## orthorhombic BaSi2 (Pnma), -1% uniaxial strain along [010]
HSE06 results
theoretical smallest direct gap: 1.510 eV
measured: BaSi2 (Pnma): smallest direct gap 1.39 eV (film, 500 nm, 295 K, direct absorption edge from photocurrent spectrum)